DFT results

compound, space group, case, functional, remark, result, measured
SnSi, F-43m, -, r2SCAN meta-GGA, doubtful: it includes the strain energy of another functional's geometry, alloy formation energy referenced to the Fd-3m phases of silicon and tin 162.0 meV/atom, -
TiTaNbMo3, Cmm2, "(010) surface, 6.8 Å film", r2SCAN+rVV10, -, WF 4.86 eV, -
platinum disulfide, -, 2D sheet, WC, -, computed band gap E_g 1.71 eV, -
Al2AsSb, R3m, "neutral antimony on the aluminum site (next to 3 As and 1 Sb), 28-atom supercell", r2SCAN meta-GGA, -, "avg. 1NN radial relaxation around the defect (+ outward, − inward) 0.263 angstrom; maximum host-atom displacement 0.347 angstrom", -
Li4PbSe2I2, P4/mmm, -, HSE06 hybrid DFT, -, computed largest energy gap near the Fermi level 1.486 eV; computed energy of the lowest unoccupied state relative to the highest occupied state 1.486 eV, -
(100) HfTiSi2 surface, Pmn21, 7.4 Å slab, MACE-MPA-0 (machine-learned potential), -, specific surface energy 1.88 J m⁻², -
Si2CGe, P3m1, "substitutional nitrogen on the carbon site (site 3 of 4), substituted fraction x = 1/12", rev-vdW-DF2, doubtful: it includes the strain energy of another functional's geometry, energy of substitution -0.67 eV, -
CaIn, I4/mmm, -, DFT (PBEsol), -, cell parameter a 7.251 angstrom; c 8.308 angstrom; mass density 4.710 g/cm3; average nearest-neighbor distance 3.246 angstrom; minimum atomic pair distance r_min 3.185 angstrom, -
CoNi2Sn2S2, C2/m, -, DFT (PBEsol), -, mass density 7.307 g/cm3; average nearest-neighbor distance 2.304 angstrom; cell parameter a 9.261 angstrom; cell length b 5.389 angstrom; c 5.300 angstrom; conventional unit cell angle β 124.8 °, -
germanium diselenide, -, "substitutional aluminum on the germanium site in a sheet, 25% Al doping", DFT (PBE), -, vertical distance between the top and bottom atoms 3.169 angstrom; mean distance between the dopant and its 4 nearest neighbours 2.418 angstrom; areal strain based on area per atom -2.263 %, -
(110) zincblende tantalum carbide surface, -, 8.5 Å slab, r2SCAN+SOC, -, computed band gap E_g 0.00 eV, -
Li4ClF3, Pm-3m, -, DFT (PBEsol), -, mean atomic volume 10.8 Å³ per atom, -
6H-CdI2, P-3m1, -, PBE+D3(BJ), -, enthalpy of formation -0.88 eV per atom, CdI2 (hexagonal): formation enthalpy = -203.3 kJ/mol (298 K)
GeSiO4, P21, -, PET-OMat-S (machine-learned potential), -, mean atomic volume 15.4 Å³ per atom, -
Ga2SeS, -, "neutral gallium vacancy (next to 1 Ga and 3 Se) in a sheet, 36-atom supercell", DFT (PBEsol), doubtful, M_tot per cell 0.494 μ_B; largest on-site spin moment 0.020 μ_B, -
SnGe3Se2S2, Pm, -, rev-vdW-DF2, -, mean atomic volume 23.0 Å³ per atom, -
antimony selenide, Pnma, "2D sheet, 1L nanosheet", PBE+D3, -, E_vac − E_VBM 5.31 eV, "Sb2Se3 (orthorhombic, Pbnm setting, Pnma): ionisation energy = 5.13 eV ((100) face, XPS valence band edge and secondary electron cut-off)"
Bi3SbSeTe5, Cm, -, HSEsol, -, computed band gap E_g 0.58 eV, -
(11-20) Li3InGa surface, R3m, 4.6 Å slab, DFT (PBEsol), doubtful: it includes the strain energy of another functional's geometry, specific surface energy 0.68 J m⁻², -
α-tin selenide, Pnma, "2D sheet, 1L nanosheet", rev-vdW-DF2, "doubtful: the k-points may have missed a band edge, or a crossing of bands", computed band gap E_g 1.00 eV, "SnSe (alpha phase, Pnma): band gap = 1.4 eV (few layers, film, 6 layers, 4.2 K, scanning tunneling spectroscopy)"
InGaN2, R3m, -, DFT (PBEsol), -, computed energy of the lowest unoccupied state relative to the highest occupied state 0.182 eV; computed largest energy gap near the Fermi level 0.223 eV, "In0.5Ga0.5N (alloy, wurtzite, P63mc): band gap = 1.75 eV (film, 295 K, optical absorption)"
Pb3SSe2, Immm, "neutral selenium on the lead site (site 2 of 2), 30-site supercell, all Δμ = 0 relative to the elemental phases", optB88-vdW, -, formation energy 2.27 eV, -
Ge3SiO8, P2/m, "neutral germanium vacancy (site 2 of 2), 48-atom supercell", r2SCAN+D3(BJ)-ATM, -, M_tot per cell 4 μ_B; largest on-site spin moment 0.661 μ_B, -
LiSbO2, P4mm, "2D sheet, 1L nanosheet", rVV10, -, electron effective mass 0.34 m₀, -
gold(I) bromide, P42/ncm, "2D sheet, number of layers: 3", HSE06@PBE, -, electron affinity 3.33 eV, -
La2Cl3Br3, Pm, -, DFT (PBEsol), -, ε_s 9.5, -
α-GeSe, Pnma, "sheet, 4 layers", HSE06@PBE, -, computed band gap E_g 1.49 eV, "GeSe (Pnma): band gap = 1.26 eV (nanostructure, 4 layers, diffuse reflectance)"
sodium bismuth titanate, R3, "substitutional antimony on the titanium site (3-fold site), substituted fraction x = 1/8", DFT (PBEsol), -, computed largest energy gap near the Fermi level 2.178 eV; computed energy of the lowest unoccupied state relative to the highest occupied state 0.000 eV, "undoped Na0.5Bi0.5TiO3 (alloy, R3c): optical gap = 3.03 eV (ceramic, direct-gap Tauc plot, UV-visible Tauc plot)"
HfTiN2, Pmmn, -, r2SCAN meta-GGA, -, cell parameter a 3.052 angstrom; cell length b 5.286 angstrom; c 5.251 angstrom, -
magnesium oxide, Fm-3m, "substitutional iron on the magnesium site, substituted fraction x = 1/27", r2SCAN meta-GGA, doubtful: it includes the strain energy of another functional's geometry, energy of substitution 4.15 eV, -
(100) titanium orthosilicate surface, Cmmm, 12.6 Å slab, PET-OMat-S (machine-learned potential), -, specific surface energy 0.61 J m⁻², -
(010) M'-type yttrium tantalate surface, -, 5.4 Å slab, DFT (PBE), doubtful: it includes the strain energy of another functional's geometry, specific surface energy 0.58 J m⁻², -